[HSE06@PBE] In2PI [R3m, no. 160], at 2 GPa: calculated smallest direct gap = 1.626 eV
[DFT (PBEsol)] CsKMgSe2 [P-4m2, no. 115], at 3 GPa: calculated smallest direct gap = 2.107 eV
[r²SCAN+rVV10] VAsO5 [Pmn2_1, no. 31], under biaxial strain of -2.25% in the (001) plane: calculated smallest direct gap = 2.102 eV
[rVV10] Al3B4N7 [Cm, no. 8], at 8 GPa (remark: doubtful: the cell isn't fully relaxed): calculated smallest direct gap = 3.012 eV
[DFT (PBEsol)] GaAlNP [Cm, no. 8], under biaxial strain of -3% in the (010) plane: calculated smallest direct gap = 0.457 eV
[GW (G0W0 from PBE)] WZ InP: calculated smallest direct gap = 1.056 eV [observed: InP (P63mc): band gap 1.42 eV (nanostructure, 300 K, photoluminescence)]
[r2SCAN meta-GGA] Ba2YNbO6 [Fm-3m, no. 225], +1% equibiaxial strain in (111), other strain components zero: calculated smallest direct gap = 3.445 eV [observed: unstrained Ba2YNbO6 (Fm-3m): band gap 3.8 eV (powder, diffuse reflectance)]
[DFT (PBE)] LuNbO4 [P-4m2], at 2.5 GPa: calculated smallest direct gap = 2.017 eV